Calculations on MnB4 in Immm (+4.5% shear strain between [001] and [100]) with WC yield a density of states within about 0.2 eV of the Fermi energy of 0.151 states/eV per atom, a spin polarization near the Fermi level of -15.15 % and a highest spin moment of any atom of 0.565 μB.
Calculations on zirconium gold antimonide (ZrAuSb) in Pnma with r2SCAN yield a lowest zone-center optical phonon frequency (negative if imaginary) of 35.12 cm-1.
Calculations on Rb2CaMn2Te4 in C2/m with r2SCAN yield an E_form of -1.20 eV/atom.
Calculations on SnSi₇C₃Ge₅ in R3m (+2.25% shear strain between [1-100] and [11-20]) with r2SCAN yield a mean distance to the closest neighbouring atom of 2.130 Å, a min. Si–1NN distance of 1.889 Å and a maximum first-shell Si–neighbour separation r_max of 2.376 Å.
With PBEsol+SOC, we obtain for cadmium cobalt aluminum oxide (CdCoAl₄O₈) in F4̄3m a magnetic moment of 0.21 Bohr magnetons per atom.
Calculations on Zr4NiGa in P4/mcc (at 9 GPa) with LDA yield a density of states within about 0.4 eV of the Fermi energy of 1.174 states/eV per atom.
Calculations on CoRhAl intermetallic in F4̄3m (on the lattice of CoCuAl) with PBEsol yield a density of states within about 0.2 eV of the Fermi energy of 0.768 states/eV per atom, a mean Fermi velocity ⟨vF⟩ of 3.391 10⁵ m/s, a spin polarization near the Fermi level of -57.87 % and a highest spin moment of any atom of 1.559 μB.
With PBEsol, we obtain for Pt₂Fe₅Pd intermetallic in Imm2 (on the lattice of Mn2Fe5Pd) (remark: doubtful) a mean distance to the closest neighbouring atom of 2.404 Å and a mean distance between the platinum site and the 12 closest atoms of 2.513 Å.
With HSE06, we obtain for calcium aluminum chromium fluoride (Ca₂AlCrF₁₀) in P1̄ (at 6 GPa) a crystal density of 3.414 g/cc, a mean distance to the closest neighbouring atom of 1.872 Å, a min. Al–1NN distance of 1.737 Å, a maximum first-shell Al–neighbour separation r_max of 1.854 Å and a volume change of -12.06 %.
With PBEsol, we obtain for magnesium cadmium zinc telluride (MgCd₅ZnTe₇) in R3m a mean atomic volume of 33.2 Å³/atom.
Calculations on SiO2 in P6322 (-2.4% uniaxial strain along [0001]) with PBEsol yield a harmonic average of the effective mass of holes over crystal directions of 1.615 m_e, a ΔE vs. the undeformed cell of 6.423 meV per atom and a stress along the uniaxial loading direction (positive for tension) of -5.120 GPa.
With SevenNet-0 (machine-learned potential), we obtain for cesium rhodium fluoride (Cs₃RhF₆) in C2/m a mean atomic volume of 22.3 Å³/atom.
Calculations on ordered MnIr₂Ga₀.₅Al₀.₅ in P4/mmm with PBEsol yield a crystal density of 14.98 g/cc, a mean distance to the closest neighbouring atom of 2.595 Å, a unit-cell parameter a of 4.244 Å, a lattice constant c of 6.004 Å and a mean distance between the manganese site and the 8 closest atoms of 2.599 Å.
Calculations on MgK₂SiTeSe₃ in Cm with PBEsol yield a mean distance between the potassium site and the 14 closest atoms of 3.618 Å.
With r2SCAN, we obtain for CaZn in Cmcm (+1.2% shear strain between [100] and [010]) a computed Eg of 0.00 eV.
Experimentally, U3Si (I4/mcm) has a formation enthalpy of -100 kJ/mol (fluorine bomb calorimetry). With r2SCAN, we obtain for uranium silicide (U₃Si) in I4/mmm an E_form of -0.24 eV/atom.